## SrMoF6 (P312)
mBJ results
net moment: 0.25 μB/atom

## Cs2Nb2TeSSe4 (P1, triclinic)
DFT-LDA results
density of states within about 0.2 eV of the Fermi level: 0.299 states/eV per atom

## CsCdTlF4 (I4mm, tetragonal)
r2SCAN+D3(BJ) results
remark: without LO-TO splitting
top optical phonon: 422 cm-1

## TaPt2Cu (Pmmm, orthorhombic)
RPA@r2SCAN results
energy of formation: -0.54 eV/atom

## MgZrF6 (C2/m)
SevenNet-0 (machine-learned potential) results
remark: doubtful
energy of formation: -3.64 eV/atom

## MgMoIr2 (P4/mmm)
TM results
density of states within about 0.2 eV of the Fermi level: 0.575 states/eV per atom
mean Fermi velocity: 5.834 10⁵ m/s

## CaAu3B (P4mm, tetragonal)
GGA-PBEsol results
remark: without LO-TO splitting
top optical phonon: 497 cm-1

## HfTiMoCo (P4mm, tetragonal), on the lattice of HfTiMoPt
r2SCAN+rVV10 results
density of states within about 0.2 eV of the Fermi level: 0.887 states/eV per atom
mean Fermi velocity: 3.780 10⁵ m/s
spin polarisation near the Fermi level: -1.75 %
largest spin moment on one atom: 1.356 μB

## half-Heusler MgPdSb
GGA-PBEsol results
density of states within about 0.2 eV of the Fermi level: 0.409 states/eV per atom
mean Fermi velocity: 8.201 10⁵ m/s
Drude plasma energy (mean over directions): 6.207 eV
resistivity times mean free path, ρλ (mean over directions): 11.31 10⁻¹⁶ Ω m²

## SnSi3 (R-3m, rhombohedral), +3% biaxial strain in the (0001) plane, other dimensions held
GGA-PBEsol results
remark: without LO-TO splitting
top optical phonon: 455 cm-1

## TiVGe (Ima2, orthorhombic)
MACE-MPA-0 (machine-learned potential) results
remark: without LO-TO splitting
top optical phonon: 294 cm-1

## Cu3AsS4 (Pmn21, orthorhombic), +1% biaxial strain in the (100) plane, other dimensions held
HSE12s results
calculated band gap: 1.65 eV
experiment: unstrained Cu3AsS4 (Pmn21): band gap = 1.24 eV